Simulation summary

CeCoGe3 (I4mm) by DFT-r2SCAN -> net magnetization 0.00 μB per atom; vs experimental value: saturation moment per atom 0.086 μB (single crystal, in a saturating field, along c, magnetization)
AgAlGeSe$_4$ (I$\bar{4}$) by DFT-HSE06 -> calculated smallest direct band-gap energy E$_g$,dir 2.50 eV